Computed values

Fe2CoCuBe4 (P4/mmm) | r2SCAN | largest atom-resolved magnetic moment: 2.43 μB | magnetisation μ0M: 0.00 T | abs((N_↑ − N_↓)/(N_↑ + N_↓)) at EF: 0.00 % | energy of the lowest non-ferromagnetic order relative to the ferromagnetic state: -8 meV per magnetic atom
GePo (No. 198) | HSE06 with spin-orbit coupling | computed band gap Eg: 0.23 eV
CsInSb3As (No. 1) | HSE06 | computed min. direct gap: 1.63 eV
wurtzite CdTe (P63mc) | HSE06 | computed min. direct gap: 1.55 eV; vs experiment: CdTe (P63mc): band gap = 1.47 eV (film, UV-Vis absorption)
Li2PtSi3 (11-22) (No. 194) | r2SCAN | surface energy σ: 1.12 J/m2
wurtzite beryllium telluride, temperature: 300 | Boltzmann equation in r2SCAN | avg. lattice thermal conductivity (LTC) at room temperature with the r2SCAN meta-GGA: 60.2 W/m·K | smallest eigenvalue of the κL tensor at room temperature (r2SCAN-BTE): 58.08 W/m·K | ratio of maximum to minimum directional lattice thermal conductivity at room temperature from the Boltzmann transport equation with the r2SCAN functional: 1.05 | mean relative spectral width of the phonon modes at room temperature from Boltzmann transport theory at the r²SCAN level: 0.25 % | r2SCAN BTE coherent share of κ_lat at room temperature: 0.05 %
Ba3CaCe4As8 (No. 166) | r2SCAN+rVV10 | mean atomic volume: 29.7 Å3/atom
Nb2Tc2C3 (C2/m) | PBEsol | ρ: 8.48 g/cm³ | E_hull (compound itself excluded from the hull): 121 meV atom⁻¹ | total DOS at the Fermi energy: 0.47 per eV per atom
LiSi5C5 (No. 156) | r2SCAN | mean atomic volume: 10.9 Å3/atom
ScMgB4 (No. 71) | r2SCAN | bulk modulus B0: 175 GPa
chalcopyrite copper aluminum ditelluride | r2SCAN+rVV10 | bulk modulus B0: 59 GPa
Sn3As4 (P-43m), temperature: 900, bands: hse06, doping: 19 | Boltzmann transport at a constant relaxation time (r2SCAN's bands fitted to HSE06's, with spin-orbit coupling) | thermopower at 900 K for 10¹⁹ cm⁻³ hole doping within the constant scattering time approximation: 549 μV K⁻¹ | hole conductivity effective mass at 900 K and a carrier concentration of 10¹⁹ cm⁻³: 0.68 mₑ | Nv*K* (p-type, 10¹⁹ cm⁻³, 900 K): 6.5 | (S²σ)_max for hole doping (CRTA, τ = 10 fs, T = 900 K): 104.7 μW/(cm K²) | doping-optimized p-type power factor along the most favorable axis at 900 K for a 10 fs scattering time: 104.7 μW/(cm K²) | ratio of the maximum p-type power factor along the best axis to the worst-axis power factor at the same carrier concentration and 900 K: 1.0
KGeB3 (No. 166) | DD-r2SCANH with spin-orbit coupling | computed band gap Eg: 3.29 eV
BaMgTaN3 (No. 63) | r2SCAN | computed min. direct gap: 2.19 eV
Sr2ZrO4 (Pbca) | r2SCAN | modulus of rigidity: 55 GPa | elastic modulus: 144 GPa
Fe4Sb2O9 (No. 55) | r2SCAN+U | ρ: 5.03 g/cm³ | E_hull (compound itself excluded from the hull): 12 meV atom⁻¹
Li7MgCu4Ge4 (No. 215) | PBEsol | ρ: 4.91 g/cm³ | total DOS at the Fermi energy: 0.25 per eV per atom
CuNb3O8 (No. 2), temperature: 300 | r2SCAN | κL,c(300 K) from DFT (r2SCAN) + phonon BTE: 2.66 W/m·K
Cs2BaIr (010) (No. 63) | r2SCAN+rVV10 | surface energy σ: 0.18 J/m2
NaBa2Cu3S5 (No. 12) | r2SCAN | bulk modulus B0: 53 GPa
CsCuPTeSe2 (No. 14) | r2SCAN | computed band gap Eg: 1.36 eV
HfSn3S6 (R3m) | r2SCAN+rVV10 | formation energy per atom: -0.81 eV atom⁻¹
Li3BO (No. 166) | r2SCAN | modulus of rigidity: 86 GPa | elastic modulus: 194 GPa
SnGe3B12 (No. 46) | HSE06 | net magnetization: 0.00 μ_B/atom
Sr2Pr2As3Br (R-3m) | HSE06 (remark: 4f levels left out) | computed band gap Eg: 0.45 eV
sodium ditungstate (No. 46) | r2SCAN (remark: without LO-TO splitting) | highest Γ-point phonon frequency: 995 cm^-1
Ag2Zn2GeSiTe6 (No. 1) | MPB, on r2SCAN with the gap of HSE06 | minimum center-to-center spacing of two waveguides at a wavelength of 1550 nm: 1079 nm
Hg2SeS (No. 33) | r2SCAN | formation energy per atom: -0.22 eV atom⁻¹
zincblende indium antimonide (110) (No. 216) | r2SCAN+rVV10 | ionization energy: 4.73 eV; vs experiment: ionisation energy = 4.77 eV (single crystal, (110) face, photoelectric threshold)
IrAlSi (Aea2) | an optimally tuned hybrid with spin-orbit coupling | computed band gap Eg: 0.88 eV
rock-salt GaTe (Fm-3m), (110) surface | r2SCAN+rVV10 | workfunction: 4.65 eV
Mg13Ni10O24 (No. 2) | r2SCAN+U | modulus of rigidity: 113 GPa | elastic modulus: 279 GPa